We ran r²SCAN+D3(BJ) on a Zn_{Ga} center (site 1 of 3) in Ga3InS3Te (No. 156) (substitution level 1/12) and found that its calculated largest spacing between adjacent energy levels near the Fermi level is 1.164 eV and its calculated gap between the highest occupied and lowest unoccupied levels is 0.000 eV.
We ran PBE0 on a Mn_{Rh} center in BrRhTe (No. 156) (substitution level 1/9) (remark: doubtful) and found that its calculated largest spacing between adjacent energy levels near the Fermi level is 0.530 eV.
When alpha-uranium oxytetrafluoride is calculated with DD-r²SCANH, the calculated largest spacing between adjacent energy levels near the Fermi level is 7.509 eV and the calculated gap between the highest occupied and lowest unoccupied levels is 7.509 eV.
When bismuth sulfide (Bi2S3) (No. 2) is calculated with r²SCAN, the calculated largest spacing between adjacent energy levels near the Fermi level is 0.948 eV and the calculated gap between the highest occupied and lowest unoccupied levels is 0.948 eV. As measured, Bi2S3 (phase not stated) has a band gap of 1.3 eV (direct, approximate).
We ran B3PW91 on a Ta_{W} center in HfO5W (No. 9) (substitution level 1/4) and found that its calculated largest spacing between adjacent energy levels near the Fermi level is 2.113 eV, its calculated gap between the highest occupied and lowest unoccupied levels is 1.978 eV, its total magnetic moment per cell is 1 Bohr magnetons and its largest on-site spin moment is 0.642 Bohr magnetons.
When a neutral v_{Te} center (next to 2 Hg and 2 Zn) in HgMg2Te5Zn2 (No. 44) (calculated in a cell of 30 atoms) is calculated with DD-r²SCANH, the calculated largest spacing between adjacent energy levels near the Fermi level is 2.521 eV and the calculated gap between the highest occupied and lowest unoccupied levels is 2.521 eV.
When cubic perovskite strontium titanate is calculated with HISS, the calculated largest spacing between adjacent energy levels near the Fermi level is 4.111 eV and the calculated gap between the highest occupied and lowest unoccupied levels is 4.111 eV. Experiment gives SrTiO3 (Pm-3m) a band gap of 3.2 eV (298 K).
When a Bi_{Sb} center in Al4InPSb4 (No. 82) (substitution level 1/12) is calculated with HSE06, the calculated largest spacing between adjacent energy levels near the Fermi level is 1.754 eV and the calculated gap between the highest occupied and lowest unoccupied levels is 1.754 eV.
When zirconium trisulfide (ZrS3) (No. 11) is calculated with HSE06, the calculated largest spacing between adjacent energy levels near the Fermi level is 1.980 eV and the calculated gap between the highest occupied and lowest unoccupied levels is 1.980 eV. Experiment gives ZrS3 (P21/m) an optical gap of 2.17 eV (monoclinic, single crystal, optical transmission).
When HNSr (No. 63) is calculated with HSE12, the calculated largest spacing between adjacent energy levels near the Fermi level is 2.744 eV and the calculated gap between the highest occupied and lowest unoccupied levels is 2.744 eV.
When a neutral v_{O} center (site 2 of 3) in barite (barium sulfate) (calculated in a cell of 48 atoms) is calculated with GW (G0W0 from r²SCAN), the calculated largest spacing between adjacent energy levels near the Fermi level is 7.917 eV and the calculated gap between the highest occupied and lowest unoccupied levels is 7.917 eV.
We ran PBEsol+SOC on a Sr_{V} center in scheelite lutetium orthovanadate (substitution level 1/8) and found that its calculated largest spacing between adjacent energy levels near the Fermi level is 1.764 eV and its calculated gap between the highest occupied and lowest unoccupied levels is 0.000 eV. Experimentally, undoped LuVO4 (I41/amd) has a band gap of 3.79 eV (normal-incidence reflectance maximum).
When a Hg_{Al} center in Al2BeN4Si (No. 121) (substitution level 1/16) is calculated with optB88-vdW, the calculated largest spacing between adjacent energy levels near the Fermi level is 3.059 eV and the calculated gap between the highest occupied and lowest unoccupied levels is 0.000 eV.
We ran HSE06 on a neutral v_{Cd} center (site 2 of 4) in Cd4S3Se (No. 6) (calculated in a cell of 32 atoms) and found that its calculated largest spacing between adjacent energy levels near the Fermi level is 2.056 eV and its calculated gap between the highest occupied and lowest unoccupied levels is 0.000 eV.
We ran PBEsol on a Sn_{Pb} center (site 1 of 3) in O12Pb3SrTi4 (No. 38) (substitution level 1/6) (remark: doubtful: it relaxed to a cell whose proportions differ from the given one's by over 8%) and found that its calculated largest spacing between adjacent energy levels near the Fermi level is 1.310 eV and its calculated gap between the highest occupied and lowest unoccupied levels is 1.310 eV.
When AuCrF6 (No. 148) is calculated with SCAN0 (remark: doubtful), the calculated largest spacing between adjacent energy levels near the Fermi level is 3.549 eV.
When CuS7SiY3 (No. 173) is calculated with HSE06, the calculated largest spacing between adjacent energy levels near the Fermi level is 2.732 eV and the calculated gap between the highest occupied and lowest unoccupied levels is 2.732 eV.
We ran mBJ on ScIn2Al3N6 (Cm) and found that its calculated largest spacing between adjacent energy levels near the Fermi level is 2.737 eV and its calculated gap between the highest occupied and lowest unoccupied levels is 2.737 eV.
We ran HSE06 on a Ga_{Si} center in a sheet of silicon monotelluride (SiTe) (substitution level 1/18) and found that its calculated largest spacing between adjacent energy levels near the Fermi level is 0.738 eV and its calculated gap between the highest occupied and lowest unoccupied levels is 0.000 eV.
When a neutral v_{Ga} center (site 4 of 5) in Al2Ga5Sb7 (No. 160) (calculated in a cell of 42 atoms) is calculated with HSE12 (remark: doubtful: a hybrid seldom loses a moment, so this one has probably kept a false state from its start), the calculated largest spacing between adjacent energy levels near the Fermi level is 0.261 eV, the calculated gap between the highest occupied and lowest unoccupied levels is 0.000 eV, the total magnetic moment per cell is 0.000 Bohr magnetons and the largest on-site spin moment is 0.000 Bohr magnetons.
When CaLa2RuO6 (P21/c) is calculated with r²SCANh (remark: doubtful), the calculated largest spacing between adjacent energy levels near the Fermi level is 1.545 eV.
We ran r²SCAN on CdO3Zn2 (No. 4) and found that its calculated largest spacing between adjacent energy levels near the Fermi level is 0.692 eV and its calculated gap between the highest occupied and lowest unoccupied levels is 0.692 eV.
When a neutral Al_{Sb} center (site 1 of 6) in AlGaSb2 (No. 25) (calculated in a cell of 24 atoms) is calculated with HSE06, the calculated largest spacing between adjacent energy levels near the Fermi level is 0.771 eV and the calculated gap between the highest occupied and lowest unoccupied levels is 0.000 eV.
We ran DD-r²SCANH on As substituting for N (site 3 of 4) in Sc7AlN8 (P2/m) (1 in 16) and found that its calculated largest spacing between adjacent energy levels near the Fermi level is 0.647 eV and its calculated gap between the highest occupied and lowest unoccupied levels is 0.647 eV.
We ran PBEsol on MgSe3TeZn3 (No. 156) and found that its calculated largest spacing between adjacent energy levels near the Fermi level is 0.543 eV and its calculated gap between the highest occupied and lowest unoccupied levels is 0.543 eV.
We ran HSE06 on a neutral Te vacancy in HgCdSTe (R3m) (28-atom cell) and found that its calculated largest spacing between adjacent energy levels near the Fermi level is 1.669 eV and its calculated gap between the highest occupied and lowest unoccupied levels is 1.669 eV.
We ran EV93 on an In_{Zn} center in BeI4Zn (No. 23) (substitution level 1/8) and found that its calculated largest spacing between adjacent energy levels near the Fermi level is 1.698 eV and its calculated gap between the highest occupied and lowest unoccupied levels is 0.420 eV.
When Hg3Se2Te4Zn3 (No. 25) is calculated with r²SCAN+D3(BJ)-ATM, the calculated largest spacing between adjacent energy levels near the Fermi level is 0.248 eV and the calculated gap between the highest occupied and lowest unoccupied levels is 0.248 eV.
We ran HSE06 on a neutral In-on-Ga antisite (site 1 of 2) in In2GaAs3 (Pm) (24-atom cell) and found that its calculated largest spacing between adjacent energy levels near the Fermi level is 0.609 eV and its calculated gap between the highest occupied and lowest unoccupied levels is 0.609 eV.
When a neutral Sn_{i} center in Ge2Se8SiSn (No. 81) (calculated in a cell of 48 atoms) is calculated with PBEsol, the calculated largest spacing between adjacent energy levels near the Fermi level is 1.024 eV and the calculated gap between the highest occupied and lowest unoccupied levels is 1.024 eV.
We ran CAM-B3LYP on a neutral O vacancy (site 1 of 2) in MgIn2GeO6 (R3) (40-atom cell) and found that its calculated largest spacing between adjacent energy levels near the Fermi level is 4.954 eV and its calculated gap between the highest occupied and lowest unoccupied levels is 4.954 eV.
We ran LC-ωPBE on a neutral v_{O} center (site 1 of 4) in Ge2HfO8Ti (No. 44) (calculated in a cell of 24 atoms) and found that its calculated largest spacing between adjacent energy levels near the Fermi level is 6.282 eV and its calculated gap between the highest occupied and lowest unoccupied levels is 6.282 eV.